Computed values

AM05 run on LuY2N3 [No. 44] finished: mean atomic volume = 17 Å^3/atom
r2SCAN meta-GGA run on CoRuAg [I4mm] finished: mean atomic volume = 14 Å^3/atom
optB88-vdW run on orthorhombic SiS2 finished: mean atomic volume = 24 Å^3/atom; vs expt.: volume 24.65 Å³/atom (diffraction)
rSCAN run on InRh2Si [No. 123] finished: mean atomic volume = 15 Å^3/atom
GGA-PBEsol run on Rb2SnCl2Br4 [No. 12] finished: mean atomic volume = 32 Å^3/atom
PET-OMat-S+D3(BJ) (machine-learned potential) run on Al7NP3As3 [No. 160] finished: mean atomic volume = 20 Å^3/atom
PET-MAD-S 1.6 (machine-learned potential) run on ZnBe4SSe4 [No. 119] finished: mean atomic volume = 18 Å^3/atom
r²SCAN+D3(BJ) run on Sc2In2AlN5 [No. 160] finished: mean atomic volume = 11 Å^3/atom
AM05 run on Li3PO4 [No. 121] finished: mean atomic volume = 10 Å^3/atom; vs expt.: Li3PO4 (Pnma): volume 9.93 Å³/atom (diffraction)
GGA-PBEsol run on Cu2CdSnSTe3 [Cm] finished: mean atomic volume = 27 Å^3/atom
HSE06 hybrid DFT run on Cu2AlGaTe4 [No. 82] finished: mean atomic volume = 28 Å^3/atom
SCAN+rVV10 run on monoclinic As2Te3, -2% biaxial strain in the (001) plane finished: mean atomic volume = 28 Å^3/atom; vs expt.: unstrained As2Te3 (C2/m): volume 28.35 Å³/atom (300 K, diffraction)
GGA-PBEsol run on Ti4TaIr3 [No. 139] finished: mean atomic volume = 15 Å^3/atom
GGA-PBEsol run on Ta2S5 [No. 65] finished: mean atomic volume = 24 Å^3/atom
PET-OMAD-S (machine-learned potential) run on Cu3ScIn2O6 [No. 12] finished: mean atomic volume = 13 Å^3/atom
rev-vdW-DF2 run on KNS3 [No. 160] finished: mean atomic volume = 23 Å^3/atom
vdW-DF3-opt2 run on Pb4S2SeTe [No. 121] finished: mean atomic volume = 39 Å^3/atom
GGA-PBEsol run on In2GaAl2N5 [No. 160], -1% uniaxial strain along [1-100] finished: mean atomic volume = 13 Å^3/atom
PET-OMAD-S (machine-learned potential) run on RbIrS2 [No. 166] finished: mean atomic volume = 21 Å^3/atom
r2SCAN meta-GGA run on RbAuS [Cmcm] finished: mean atomic volume = 30 Å^3/atom; vs expt.: volume 29.63 Å³/atom (diffraction)
PBE0-1/3+SOC run on HfTi2Pt4Bi4 [I-42m] finished: mean atomic volume = 23 Å^3/atom
r²SCAN-L run on LuIr2B2N [No. 139] finished: mean atomic volume = 12 Å^3/atom
PET-OMat-S (machine-learned potential) run on zinc-blende HgTe, at 2 GPa finished: mean atomic volume = 35 Å^3/atom; vs expt.: HgTe (F-43m) at ambient pressure: volume 33.50 Å³/atom (diffraction)
GGA-PBEsol run on Na2PdH6 [No. 225], +3% uniaxial strain along [001] finished: mean atomic volume = 11 Å^3/atom
r2SCAN meta-GGA run on LaCuGe2 [No. 166] finished: mean atomic volume = 20 Å^3/atom
r2SCAN meta-GGA run on HfTiSi [No. 69] finished: mean atomic volume = 17 Å^3/atom
PET-OMAD-S+D3(BJ) (machine-learned potential) run on PtTe2 [No. 227] finished: mean atomic volume = 25 Å^3/atom; vs expt.: PtTe2 (P-3m1): volume 24.43 Å³/atom (diffraction)
r2SCAN meta-GGA run on Ba2SrHf2O7 [No. 139] finished: mean atomic volume = 16 Å^3/atom
SCAN+rVV10 run on InGaAl2P2Sb2 [No. 3] finished: mean atomic volume = 26 Å^3/atom
GGA-PBEsol run on HgAlSeBr [No. 8] finished: mean atomic volume = 31 Å^3/atom
SevenNet-l3i5 (machine-learned potential) run on L10 MnPd (remark: doubtful: it relaxed to a cell whose proportions differ from the given one's by over 8%) finished: mean atomic volume = 15 Å^3/atom; vs expt.: volume 14.84 Å³/atom (diffraction)
GGA-PBEsol run on Zr4CoNi [I422] finished: mean atomic volume = 18 Å^3/atom